| Formula | Symmetry | Case | Method | Remark | Work function φ [eV] | measured |
|---|---|---|---|---|---|---|
| ZrTi2 | P6/mmm | (10-10) surface, 12.1 Å film | DFT-PBE | - | 3.54 | - |
| MoNiSi | #216 | (110)-oriented surface, 7.9 Å slab | DFT-PBE | - | 4.68 | - |
| fcc platinum | - | (110)-oriented surface, 9.8 Å slab | DFT-PBE | - | 5.23 | work function 5.35 eV (fcc, (110) face) |
| CoCuAl2 | #123 | (110)-oriented surface, 12.2 Å slab | DFT (LDA) | doubtful | 4.79 | - |